First-principles data

| crystal | symmetry | case | method | result | experimental value |
|---|---|---|---|---|---|
| TaZrN | - | (100) thin film, approximately 8 Å thick, with Nb on the outermost Zr sites | GGA-PBEsol | density of states within about 0.2 eV of the Fermi level 0.785 states/eV per atom | - |
| 9R Li | #166 | (11-20) face, 6.1 Å thick | r²SCAN | work function 3.02 eV | Li (Im-3m): work function = 2.9 eV |
| rock-salt HfN | #225 | (001) face, 4.5 Å thick | WC+SOC | density of states within about 0.2 eV of the Fermi level 0.479 states/eV per atom | - |
| NaBiAsBr | #160 | - | HSEsol | computed band gap 1.16 eV | - |